Simulation summary

r²SCAN predicts that MnIrF6 (space group R-3) has a volume per atom of 12.5 Å^3/atom.

r²SCAN gives BaNiBi3 (space group P63/mmc) a volume per atom of 30.3 Å^3/atom.

r²SCAN predicts that LiCu3S2 (space group P1) has a volume per atom of 17.7 Å^3/atom.

r²SCAN gives GaCuF6 (space group R-3) a volume per atom of 11.1 Å^3/atom.

In experiments on YAuPb (F-43m), the volume is 25.39 Å³/atom (diffraction). r²SCAN gives YAuPb (space group Pnma) (no spin) a volume per atom of 24.5 Å^3/atom.

Measurements on PdO (P42/mmc) find a volume of 12.23 Å³/atom (diffraction). r²SCAN gives palladium monoxide (space group Fm-3m) a volume per atom of 11.5 Å^3/atom.

As measured, Ag2NiO2 (C2/m) has a volume of 11.82 Å³/atom (diffraction). r2SCAN+rVV10 gives Ag2NiO2 (space group C2/m) a volume per atom of 11.8 Å^3/atom.

In experiments on LiBO2 (P21/c), the volume is 9.26 Å³/atom (diffraction). r²SCAN gives lithium metaborate (space group P212121) a volume per atom of 7.2 Å^3/atom.

In experiments on CaRh6As4 (P-6m2), the volume is 15.33 Å³/atom (diffraction). r²SCAN predicts that CaRh6As4 (space group P-6m2) has a volume per atom of 15.5 Å^3/atom.

r2SCAN+rVV10 gives K2Ti(BO3)2 (space group R-3m) a volume per atom of 11.6 Å^3/atom.

As measured, Na2C2 (I41/acd) has a volume of 17.13 Å³/atom (diffraction). r²SCAN predicts that sodium carbide (space group Pnma) has a volume per atom of 16.3 Å^3/atom.

r²SCAN predicts that AlNi3O3N (space group Pm-3m) has a volume per atom of 8.8 Å^3/atom.

PBE gives V3Os (space group Pm-3n) a volume per atom of 13.7 Å^3/atom.

r²SCAN predicts that Lu5CuPb3 (space group P63/mcm) has a volume per atom of 25.0 Å^3/atom.

r2SCAN+rVV10 predicts that Cd3Bi6Te2Cl8 (space group C2/m) has a volume per atom of 30.1 Å^3/atom.

r²SCAN predicts that KZn2As4 (space group I4/mmm) has a volume per atom of 24.9 Å^3/atom.

Experimentally, AgTaO3 (R3c) has a volume of 12.10 Å³/atom (diffraction). HSE06 predicts that silver tantalate (space group R-3c) has a volume per atom of 12.2 Å^3/atom.

r²SCAN predicts that TlNiC3N3 (space group C2) (non-spin-polarized) has a volume per atom of 18.6 Å^3/atom.

r2SCAN+rVV10 gives Hf3Zr3N8 (space group R-3m) a volume per atom of 13.3 Å^3/atom.

Experiment gives ThCu2Ba2S5 (C2/m) a volume of 23.49 Å³/atom (100 K, diffraction). r2SCANh predicts that ThCu2Ba2S5 (space group C2/m) has a volume per atom of 24.1 Å^3/atom.

r²SCAN predicts that Na2Ba2(O2)3 (space group I213) has a volume per atom of 16.1 Å^3/atom.

r2SCAN+D4 gives CuScSe2 (space group P3m1) a volume per atom of 20.7 Å^3/atom.

r2SCAN+rVV10 gives EuSrS2 (space group P4/mmm) a volume per atom of 26.2 Å^3/atom.

r²SCAN gives VFeMnO5 (space group C2/c) a volume per atom of 12.3 Å^3/atom.